compound, space group, system, functional, remark, highest phonon wavenumber at q = 0 (without LO–TO splitting) [cm-1], experiment
Zn3HgS4, R3m, -, r2SCAN, without LO-TO splitting, 340, -
SnGeO4, Pmmm, -, HSE06, without LO-TO splitting, 874, -
SnFe6Ge, P4/mmm, -, HSE06, without LO-TO splitting, 277, -
Y2CF2, P-3m1, -, PBEsol, without LO-TO splitting, 546, -
V3Ta2, Fmmm, -, SevenNet-0 (machine-learned potential), without LO-TO splitting, 245, -
CIN, R3m, -, LDA, without LO-TO splitting, 2199, "highest zone-centre phonon = 2172 cm⁻¹ (78 K, Raman)"
RbHS, Cmc2_1, at 3 GPa, r2SCAN, without LO-TO splitting, 2410, -
Au2SnSb, R-3m, -, PET-OMat-S (machine-learned potential), doubtful: it relaxed to a cell whose proportions differ from the given one's by over 8%; without LO-TO splitting, 120, -
Cd3ZnS3Se, P3m1, -, PBEsol, without LO-TO splitting, 320, -
InKC2O6, R-3, "biaxial ε∥ = +1.6%, (0001) plane", r2SCAN, without LO-TO splitting, 1406, -
δ′-Ti2N, I4_1/amd, "biaxial ε∥ = -2%, (100) plane", PBEsol, without LO-TO splitting, 697, -
PCl3, P6_3, -, PET-MAD-S 1.6+D3(BJ) (machine-learned potential), without LO-TO splitting, 509, -
Y2ScInN4, Cmmm, at 8 GPa, r2SCAN, without LO-TO splitting, 663, -
InAl2Rh, I-4m2, -, MACE-MPA-0 (machine-learned potential), without LO-TO splitting, 271, -
Cu2InAlO4, P2/m, -, r2SCAN, without LO-TO splitting, 719, -
InZn5Te, P4/mmm, -, MACE-MPA-0 (machine-learned potential), without LO-TO splitting, 126, -